Calculated properties

GGA-PBE run on NbPtSi in F4̄3m, 16 GPa finished: lattice constant a = 5.850 Å, density = 10.49 g/cm³, mean distance to the nearest neighbour = 2.533 Å, mean distance from the Nb site to its 4 nearest neighbours = 2.533 Å
GGA-PBE run on Mg₂Er₃Cr₁₃ in R3̄m finished: lattice constant a = 5.102 Å, lattice constant c = 36.16 Å
GGA-PBE run on Li6Hf2O7 in C2/c, +2.4% uniaxial strain along [100] finished: lattice constant a = 10.68 Å, lattice constant b = 5.944 Å, lattice constant c = 10.14 Å, density = 5.360 g/cm³, mean distance to the nearest neighbour = 2.009 Å, shortest distance from Hf to its first shell of neighbours = 2.033 Å; vs lab value: Li6Hf2O7 (C2/c): a = 10.416, b = 5.968, c = 10.159 Å (powder X-ray diffraction, on the paper's own axes)
GGA-PBE run on Na₂KS₃ in Amm2, +2.25% [100] uniaxial strain finished: lattice constant a = 5.769 Å, lattice constant b = 13.63 Å, lattice constant c = 7.980 Å, density = 1.918 g/cm³, mean distance to the nearest neighbour = 2.564 Å, shortest distance from S to its first shell of neighbours = 2.141 Å
GGA-PBE run on CrAl₃O₆ in R3 finished: lattice constant a = 4.873 Å, lattice constant c = 13.27 Å, density = 4.179 g/cm³, mean distance to the nearest neighbour = 1.889 Å, shortest distance from Cr to its first shell of neighbours = 1.977 Å, longest distance from Cr to its first shell of neighbours = 2.023 Å
GGA-PBEsol run on Cu₃Au₅ in I4/mmm, -2.4% [110] uniaxial strain (remark: doubtful) finished: lattice constant a = 5.569 Å
GGA-PBE run on Hf₅MnSb₂ in I4/mcm finished: lattice constant a = 10.94 Å, lattice constant c = 5.566 Å
GGA-PBE run on ordered Hf₀.₇₅Zr₀.₂₅O₂ in P4̄2m, -0.5% [001] uniaxial strain finished: lattice constant a = 5.090 Å, lattice constant c = 5.216 Å, density = 9.275 g/cm³, mean distance to the nearest neighbour = 2.065 Å, shortest distance from O to its first shell of neighbours = 2.058 Å, longest distance from O to its first shell of neighbours = 2.087 Å
GGA-PBEsol run on ordered ScAl₀.₅Ga₀.₅O₃ in Cm, 4 GPa finished: lattice constant a = 11.59 Å, lattice constant b = 3.027 Å, lattice constant c = 6.328 Å, density = 4.413 g/cm³, mean distance to the nearest neighbour = 1.909 Å, shortest distance from Sc to its first shell of neighbours = 1.935 Å
GGA-PBEsol run on Fe₅Co₂Ni₃ in P2/m, -2% [010] uniaxial strain finished: lattice constant a = 6.094 Å, lattice constant b = 2.432 Å, lattice constant c = 7.502 Å, density = 8.917 g/cm³, mean distance to the nearest neighbour = 2.432 Å, shortest distance from Co to its first shell of neighbours = 2.432 Å
LDA run on PtNi3Ge4 in Pmc21 finished: lattice constant a = 6.904 Å, lattice constant b = 5.802 Å, lattice constant c = 5.421 Å, density = 10.12 g/cm³, mean distance to the nearest neighbour = 2.340 Å, shortest distance from Ge to its first shell of neighbours = 2.314 Å
GGA-PBEsol run on ordered W₀.₅Mo₀.₅B₂ in R3̄m finished: lattice constant a = 2.999 Å, lattice constant c = 41.71 Å, density = 9.907 g/cm³, mean distance to the nearest neighbour = 1.930 Å, shortest distance from W to its first shell of neighbours = 2.208 Å, longest distance from W to its first shell of neighbours = 2.372 Å
GGA-PBE run on In2YAlN4 in P3m1, +1.5% biaxial strain in the (0001) plane finished: lattice constant a = 3.580 Å, lattice constant c = 11.15 Å, density = 5.384 g/cm³, mean distance to the nearest neighbour = 2.095 Å, shortest distance from In to its first shell of neighbours = 2.177 Å, longest distance from In to its first shell of neighbours = 2.217 Å
GGA-PBEsol run on LiCu₄PAs₂ in P4/mmm finished: lattice constant a = 3.783 Å, lattice constant c = 10.66 Å, density = 4.811 g/cm³, mean distance to the nearest neighbour = 2.367 Å, shortest distance from As to its first shell of neighbours = 2.415 Å, longest distance from As to its first shell of neighbours = 2.472 Å
GGA-PBEsol run on AuCu₃In₂ in P6̄m2 finished: lattice constant a = 4.522 Å, lattice constant c = 5.445 Å, density = 10.63 g/cm³, mean distance to the nearest neighbour = 2.596 Å
GGA-PBEsol run on GdFe₄Al₈ in I4/mmm, (001) in-plane biaxial strain of -0.8% finished: lattice constant a = 8.568 Å, lattice constant c = 4.981 Å, density = 5.418 g/cm³, mean distance to the nearest neighbour = 2.555 Å, shortest distance from Al to its first shell of neighbours = 2.490 Å, longest distance from Al to its first shell of neighbours = 3.157 Å; vs lab value: unstrained GdFe4Al8 (ThMn12 type, I4/mmm): a = 8.75, c = 5.01 Å (X-ray diffraction)
PBE+D3(BJ) run on Al₃B₃N₄P₂ in P3m1 finished: lattice constant a = 2.939 Å, mean distance to the nearest neighbour = 1.804 Å
GGA-PBEsol run on BiFeO₃ (bismuth ferrite) in R3c, moments aligned ferromagnetically finished: lattice constant a = 5.478 Å, lattice constant c = 13.45 Å, density = 8.914 g/cm³, mean distance to the nearest neighbour = 2.035 Å; vs lab value: BiFeO3 (rhombohedral R3c): density = 8.33 g/cm³ (powder, X-ray density, XRD Rietveld); BiFeO3 (rhombohedral perovskite, R3c): a = 5.56, c = 13.75 Å (298 K, X-ray diffraction)
GGA-PBEsol run on HfSnO₄ in Cmmm finished: lattice constant a = 6.774 Å, lattice constant b = 6.825 Å, lattice constant c = 3.195 Å, density = 8.122 g/cm³, mean distance to the nearest neighbour = 2.073 Å
PBE+D3(BJ) run on 1T-titanium diselenide finished: lattice constant a = 3.481 Å, lattice constant c = 5.857 Å, density = 5.559 g/cm³, mean distance to the nearest neighbour = 2.541 Å, shortest distance from Se to its first shell of neighbours = 2.541 Å, longest distance from Se to its first shell of neighbours = 2.541 Å; vs lab value: a = 3.54 Å (CdI2 type), density = 5.26 g/cm³ (hexagonal)
GGA-PBEsol run on Fe₃Co₇ in Amm2, (001) in-plane biaxial strain of +1% finished: lattice constant a = 4.084 Å, lattice constant b = 2.475 Å, lattice constant c = 21.12 Å, density = 9.021 g/cm³, mean distance to the nearest neighbour = 2.438 Å, shortest distance from Fe to its first shell of neighbours = 2.448 Å
LDA run on Pb₂HfNbO₆ in P4/mmm finished: lattice constant a = 4.040 Å, lattice constant c = 8.079 Å, density = 9.846 g/cm³, mean distance to the nearest neighbour = 2.172 Å
GGA-PBE run on PdCuSn₈ in C222 (remark: doubtful: the k-mesh, or the interpolation on it, may be too coarse) finished: lattice constant a = 6.497 Å, lattice constant b = 11.83 Å
GGA-PBEsol run on MgPb in Pmma finished: lattice constant a = 5.338 Å, lattice constant b = 3.543 Å, lattice constant c = 5.339 Å, density = 7.615 g/cm³, mean distance to the nearest neighbour = 3.199 Å, shortest distance from Mg to its first shell of neighbours = 3.199 Å